Computed values

| Compound | Space group | Case | measured | Method | Remark | Result |
|---|---|---|---|---|---|---|
| fcc Pt | - | - | shear modulus 61 GPa (polycrystal, 291 K, pure, cast), Young's modulus 170 GPa (fcc), Poisson's ratio 0.38 (fcc), C11 346.7 GPa (fcc, 298 K), C12 245.8 GPa (single crystal, 300 K, inelastic X-ray scattering) | rev-vdW-DF2 | - | orientation-averaged shear modulus G 54.8 GPa; E (polycrystalline average) 154 GPa; aggregate Poisson's ratio 0.403; elastic tensor component C11 323 GPa; elastic tensor component C12 234 GPa; elastic tensor component C13 234 GPa |
| LiGaO2 | Pna21 | - | refractive index 1.7589 (single crystal, at 620 nm, middle principal value) | revPBE | of the electrons alone, at long wavelengths | refractive index 1.82; birefringence 0.0387 |
| B3 AlP | - | - | smallest direct gap 3.62 eV (experimental value from Madelung's handbook) | r2SCAN-L | - | computed Eg^dir 3.59 eV |
| Sr3Ga3TaSi2O14 | P321 | - | - | r2SCAN+D3 | - | high-frequency relative permittivity 3.23 |
| Rb2In2(Te4O10)(TeO3)2 | P-1 | - | volume 17.27 Å³/atom (298 K, diffraction) | B3LYP | - | cell volume per atom 18.9 Å^3/atom |
| EuIr2Si2 | I4/mmm | - | - | HSEsol | - | magnetization M 1.40 μ_B/atom |
| alpha-CoI2 | P-3m1 | at the r2SCAN+U+rVV10 geometry | - | LC-ωPBE | - | computed Eg^dir 7.57 eV |
| A15 Cr3Si | - | - | - | r2SCAN+rVV10 | - | K0 161 GPa |
| YbB6 | Pm-3m | - | - | optB86b-vdW | - | formation energy per atom -0.41 eV per atom |
| tremolite Ca2Mg5Si8O22(OH)2 | - | - | - | r2SCAN0 | - | a 9.801 Å; lattice constant b 17.943 Å; unit-cell parameter c 5.253 Å; unit-cell angle β 104.70 ° |
| orthorhombic LaInO3 | Pnma | - | - | vdW-DF-cx | - | formation energy per atom -2.64 eV per atom |
| scheelite-type CaMoO4 | I41/a | - | shear modulus 39.9 GPa (powellite, single crystal, 298 K, isotropic average), Young's modulus 103 GPa, Poisson's ratio 0.29, C11 145 GPa (tetragonal, single crystal, 298 K), C12 66.4 GPa (single crystal), C13 44.6 GPa (single crystal) | B3LYP | - | orientation-averaged shear modulus G 36.5 GPa; E (polycrystalline average) 94.2 GPa; aggregate Poisson's ratio 0.291; elastic tensor component C11 135 GPa; elastic tensor component C12 51.3 GPa; elastic tensor component C13 47.7 GPa |